First-principles data

ceria (CeO2) (Fm-3m), (111) surface, 12.5 Å film by r2SCAN -> computed minimum direct band gap 2.205 eV; vs observed: bulk CeO2 (cubic fluorite, Fm-3m): smallest direct gap 3.27 eV (powder, UV-vis absorption)
CuPt-ordered In2PAs, (11-20) surface plane, 8.5 Å thick film by HSE06@PBE -> computed minimum direct band gap 1.602 eV
Cs2HOCl, thin (010)-oriented layer, about 9 Å thick, orientation given in the ordered crystal's axes, with potassium in place of the outermost cesium by LDA -> computed minimum direct band gap 3.085 eV
CsBr3 (Pnma), (010) surface plane, 9.8 Å thick film by HSE06 -> computed minimum direct band gap 3.430 eV
Ba2TiS3Se (Immm), (010) surface, 7.3 Å film by HISS -> computed minimum direct band gap 1.292 eV
K2HgSnSe4 (I-42m), (100) surface, 12.0 Å film by LDA -> computed minimum direct band gap 1.618 eV
ZnTa2O6 (P42/mnm), (001) surface plane, 9.2 Å thick film by OFR2 -> computed minimum direct band gap 3.040 eV; vs observed: bulk ZnTa2O6 (Pbcn): band gap 4.36 eV
In2GaP2Sb (I-4m2), (100) surface, 6.3 Å film by HSE06 -> computed minimum direct band gap 0.902 eV
In5Cl3I2 (C2/m) by GW (G0W0 from PBEsol) -> computed minimum direct band gap 2.202 eV
KCaAs (P4/nmm), (100) surface, 7.6 Å film by HSE06 -> computed minimum direct band gap 1.328 eV
Mg2Cd2HgS5 (Cm), (010) surface plane, 6.1 Å thick film by rSCAN -> computed minimum direct band gap 2.465 eV
MgI2 (R-3m), two-dimensional crystal, layer count 1 by HSE06+D3 -> computed minimum direct band gap 5.081 eV, hole eff. mass (directional harmonic avg.) 0.602 mₑ
MgPb2SSe2 (P3m1) by HSE06 -> computed minimum direct band gap 1.165 eV, hole eff. mass (directional harmonic avg.) 0.227 mₑ
RbReO4 (I41/a), (001) surface plane, 13.0 Å thick film by HSE06 -> computed minimum direct band gap 5.965 eV
CdSnO2 (P21/m), (001) surface plane, 15.3 Å thick film by HSE06 -> computed minimum direct band gap 1.985 eV
Na2PdSe2 (Cmc21) by r2SCAN -> computed minimum direct band gap 1.410 eV
MoSSe (Pmmn) by HSE06+D3 -> computed minimum direct band gap 1.843 eV
Mg2ZnO3 (Cmc21), (100) surface plane, 14.7 Å thick film by HSE06 -> computed minimum direct band gap 4.136 eV
LaCuS2 (P3m1), (11-20) surface plane, 6.1 Å thick film by HSE12 -> computed minimum direct band gap 2.875 eV
Zn2PAt (I-42d), (110) surface plane, 4.2 Å thick film by HSE06 -> computed minimum direct band gap 3.158 eV
SnBiSbTe4 (P2/m), two-dimensional crystal, layer count 1 by SG4 -> computed minimum direct band gap 0.797 eV
InSbSe (Cm), two-dimensional crystal, layer count 1 by HSE03 -> computed minimum direct band gap 2.144 eV
Ti2Ru3Sb2 (R3m), (11-20) surface, 10.9 Å film by HSE06 -> computed minimum direct band gap 0.404 eV
SbSeCl (C2/m), two-dimensional crystal, thickness of 2 layers by HSE06+D3 -> computed minimum direct band gap 1.868 eV